{"formula": "AgAsSe", "sg": "P-3m1, no. 164", "xc": "PET-MAD-S 1.6 (machine-learned potential)", "volume [Å³ per atom]": 26.0}
{"formula": "δ-Pd2Al3", "sg": "P-3m1", "xc": "DFT (PBEsol)", "formation energy [eV per atom]": -0.79}
{"formula": "AgCuTl2S4", "sg": "I-42m", "xc": "TPSSh", "calculated band gap [eV]": 0.17}
{"formula": "CrSe (chromium(II) selenide)", "sg": "P6_3/mmc, no. 194", "xc": "DFT (PBEsol)", "volume [Å³ per atom]": 16.9, "measured": "volume 17.69 Å³/atom (diffraction)"}
{"formula": "ordered Sn0.125Si0.875", "sg": "P-4m2, no. 115", "xc": "PBEsol on HSE06 bands with spin–orbit coupling", "remark": "doubtful", "hole mobility at 300 K (in the basal plane) [cm²/(V s)]": 2737, "hole mobility at 300 K (along c) [cm²/(V s)]": 2289, "hole mobility at 300 K (in the strained plane, on average) [cm²/(V s)]": 2737, "hole mobility at 300 K (normal to the strained plane) [cm²/(V s)]": 2289}
{"formula": "AlMoNi", "sg": "Imma, no. 74", "xc": "SOGGA", "formation energy [eV per atom]": -0.35}
{"formula": "AlV2", "sg": "Cmcm, no. 63", "case": "at 9 GPa", "xc": "PET-OMat-S (machine-learned potential)", "volume [Å³ per atom]": 13.3}
{"formula": "TiRuCoGa", "sg": "F-43m", "xc": "SevenNet-0 (machine-learned potential)", "remark": "without LO-TO splitting", "highest zone-center phonon [cm⁻¹]": 192}
{"formula": "MgO6Zn5", "sg": "P3m1, no. 156", "xc": "GW (G0W0@HSE06)", "calculated smallest direct gap [eV]": 3.430}
{"formula": "PbSe2Te3Zn4", "sg": "R3m, no. 160", "xc": "DFT (PBEsol)", "electron effective mass [electron masses]": 0.71}
{"formula": "Cu6ScZr", "sg": "P4/mmm, no. 123", "xc": "r²SCAN+SOC", "formation energy [eV per atom]": 0.06}
{"formula": "Sn5Sr", "sg": "P6/mmm, no. 191", "xc": "MACE-MPA-0 (machine-learned potential)", "lowest optical phonon at the zone centre (negative if imaginary) [cm⁻¹]": 41.63}
{"formula": "Cu2MgGeS2Te2", "sg": "Fmm2", "xc": "HSE06 hybrid DFT", "formation energy [eV per atom]": -0.52}
{"formula": "ordered In0.25Al0.75P0.75As0.25", "sg": "P3m1, no. 156", "xc": "DFT (PBEsol)", "remark": "without LO-TO splitting", "highest zone-center phonon [cm⁻¹]": 447}
{"formula": "MoNi4", "sg": "I4/m", "xc": "HSE06 hybrid DFT", "volume [Å³ per atom]": 11.2, "measured": "volume 11.66 Å³/atom (diffraction)"}
{"formula": "Ca3Ir6Lu2Y", "sg": "Cmmm, no. 65", "xc": "PET-OMat-S (machine-learned potential)", "shear modulus (Hill average) [GPa]": 43.54, "Young's modulus (Hill average) [GPa]": 114.2, "Poisson's ratio (Hill average)": 0.311, "longitudinal speed of sound in a polycrystal [km/s]": 3.628, "transverse speed of sound in a polycrystal [km/s]": 1.899, "elastic Debye temperature [K]": 234.5}
{"formula": "Br2H4NiO2", "sg": "C2/m, no. 12", "xc": "r2SCAN meta-GGA", "volume [Å³ per atom]": 14.9}
{"formula": "CsLiO2Zn", "sg": "I-4m2, no. 119", "xc": "r2SCAN meta-GGA", "highest zone-centre vibration of the computed cell [cm⁻¹]": 555.7}
{"formula": "Mg3Nb2O8", "sg": "C2/m", "case": "-3% uniaxial strain along [001]", "xc": "DFT (PBEsol)", "volume [Å³ per atom]": 11.6}
{"formula": "AlGa2Te3", "sg": "C2/m, no. 12", "case": "+2.4% uniaxial strain along [010], other dimensions held", "xc": "HSE06+D3(BJ)", "calculated smallest direct gap [eV]": 1.805}
{"formula": "Heusler-type trimanganese silicide", "case": "-3.6% uniaxial strain along [001], other dimensions held", "xc": "DFT (PBEsol)", "remark": "without LO-TO splitting", "highest zone-center phonon [cm⁻¹]": 393}
{"formula": "In5Ti3", "sg": "Pmmm, no. 47", "xc": "DFT (PBEsol)", "lowest optical phonon at the zone centre (negative if imaginary) [cm⁻¹]": 79.45}
{"formula": "HgO2Sr", "sg": "P6_3/mmc, no. 194", "xc": "DD-RSH-CAM+SOC", "calculated band gap [eV]": 5.52}
{"formula": "RhClIBr", "sg": "C2", "xc": "MACE-MPA-0+D3(BJ) (machine-learned potential)", "volume [Å³ per atom]": 26.7}